Computed values

Calculations on boron triiodide in P6_3/m with vdW-DF-C09 yield an average volume per atom of 36.2 Å^3/atom. Measurements on it find a volume of 38.96 Å³/atom (diffraction).

With HSE06, we obtain for Rb3K3Te2SSe3 in R3 a heat of formation of -1.00 eV atom⁻¹.